With DFT-PBE, we obtain for Co₂HfSc (P4/mmm) (P4/mmm atomic arrangement with 67% mixed pairs) (remark: doubtful) a net moment of 0.30 μB per atom.

With DFT-PBEsol, we obtain for O₃SiZn (Imm2) (+2% biaxial strain in (010), no Poisson relaxation) a mean electron mass of 0.30 electron masses.

Calculations on CoINiP (P3m1) with DFT (LDA) yield a density of states within about 0.2 eV of the Fermi level of 0.744 states/eV per atom and a mean Fermi velocity of 2.831 10⁵ m/s.

With DFT-PBE, we obtain for KO₃Ta (Cmcm) a volume of 20.5 Å³ per atom. In experiments on KO3Ta (Pm-3m), the volume is 12.69 Å³/atom (298 K, diffraction).